Computed values

With BEEF-vdW, we obtain for BaZn2P2 in P-3m1, trigonal a V/N of 22.7 Å^3/atom. Experiment gives BaZn2P2 (I4/mmm) a volume of 21.37 Å³/atom (diffraction).
Calculations on Ba2AuP in R3m, rhombohedral with PET-OMat-S (machine-learned potential) yield a V/N of 38.0 Å^3/atom.
With CHGNet 0.3.0+D3(BJ) (machine-learned potential), we obtain for Sn2S3Se in C2/m, monoclinic (+1% biaxial strain in the (001) plane) a V/N of 23.1 Å^3/atom.
Calculations on Sc2InGaN4 in Imm2, orthorhombic with PET-OMat-S (machine-learned potential) yield a V/N of 14.3 Å^3/atom.
With MACE-MPA-0 (machine-learned potential), we obtain for CsPrCdSe3 in Cmcm, orthorhombic a V/N of 34.6 Å^3/atom. As measured, CsPrCdSe3 (Cmcm) has a volume of 32.43 Å³/atom (153 K, diffraction).
With SevenNet-l3i5 (machine-learned potential), we obtain for Cu2HgSiSeS2Te in Cm, monoclinic (+2% uniaxial strain along [001]) a V/N of 22.9 Å^3/atom.
Calculations on TaVPd in P4mm, tetragonal (at 1.5 GPa) with PET-OMat-S (machine-learned potential) yield a V/N of 15.6 Å^3/atom.
Calculations on Gd3Pt2In3 in P-62m, hexagonal with SevenNet-0 (machine-learned potential) yield a V/N of 24.3 Å^3/atom.
Calculations on B2 WMo in Pm-3m with DFT (PBEsol) yield a V/N of 15.5 Å^3/atom.
With PET-OMat-S (machine-learned potential), we obtain for ZnMg4SeTe4 in Imm2 a V/N of 31.9 Å^3/atom.
With DFT (r2SCAN), we obtain for Cu2HgTiS4 in I-42m (+1.5% uniaxial strain along [100]) a V/N of 20.2 Å^3/atom.
Calculations on antiperovskite Li3SeH (-0.5% biaxial strain in the (111) plane) with DFT (LDA) yield a V/N of 11.2 Å^3/atom.
Calculations on Co2S in Cmcm, orthorhombic (at 8 GPa) with vdW-DF2 yield a V/N of 13.8 Å^3/atom.
Calculations on cubic PbZrO3 with DFT (PBEsol) yield a V/N of 14.2 Å^3/atom. Measurements on PbZrO3 (Pbam) find a volume of 14.27 Å³/atom (100 K, diffraction).
With hybrid DFT (HSE06), we obtain for Mg3Hg4Se2Te5 in R3m, rhombohedral (at 4 GPa) a V/N of 30.0 Å^3/atom.
With DFT (r2SCAN), we obtain for Ti4Nb5 in P-3m1, trigonal a V/N of 17.5 Å^3/atom.
With r2SCAN+D3(BJ), we obtain for SnPt2S2Se4 in P3m1 a V/N of 21.8 Å^3/atom.
Calculations on Gd2S3-type Sc2O3 with DFT (r2SCAN) yield a V/N of 10.4 Å^3/atom. Measurements on Sc2O3 (Ia-3) find a volume of 11.80 Å³/atom (diffraction).
With r2SCAN+rVV10, we obtain for Al2SeS in R3m a V/N of 23.3 Å^3/atom.
With Stillinger-Weber (force field), we obtain for Cd2HgZnSe4 in Amm2, orthorhombic a V/N of 26.5 Å^3/atom.
With PET-MAD-S 1.6 (machine-learned potential), we obtain for In3BAl2Sb6 in Pmm2 a V/N of 29.8 Å^3/atom.
With DFT (r2SCAN), we obtain for M'-LuTaO4 (-2% biaxial strain in the (100) plane) a V/N of 11.6 Å^3/atom. Experimentally, unstrained LuTaO4 (P2/c) has a volume of 11.92 Å³/atom (diffraction).
With DFT (LDA), we obtain for TiTaGe2Si2 in F222, orthorhombic a V/N of 14.5 Å^3/atom.
Calculations on Ag2SiS2Se in Imm2, orthorhombic with DFT (PBEsol) yield a V/N of 21.8 Å^3/atom.
Calculations on RhNi7 in Fm-3m, cubic (-1.6% biaxial strain in the (001) plane) with PET-OMat-S (machine-learned potential) yield a V/N of 11.1 Å^3/atom.
Calculations on In5PSb4 in Cmmm, orthorhombic (at 1 GPa) with DFT (PBEsol) yield a V/N of 25.2 Å^3/atom.
With DFT (PBEsol), we obtain for Ta4VW5 in P4/mmm, tetragonal a V/N of 16.1 Å^3/atom.
With PET-OMat-S (machine-learned potential), we obtain for Fe2Co3Cu3 in P-4m2, tetragonal (-2% uniaxial strain along [110]) a V/N of 11.3 Å^3/atom.
Calculations on Sr2CdF6 in Cmce, orthorhombic with DFT (PBEsol) yield a V/N of 15.0 Å^3/atom.
With DFT (r2SCAN), we obtain for Cs4Cu2PSb in Amm2, orthorhombic a V/N of 36.6 Å^3/atom.
Calculations on TaV2W2Si10 in I4/mmm, tetragonal with MACE-MPA-0 (machine-learned potential) yield a V/N of 13.4 Å^3/atom.
With DFT (PBEsol), we obtain for Ag3AsO3 in R3c, rhombohedral (+1.5% biaxial strain in the (0001) plane) a V/N of 14.0 Å^3/atom.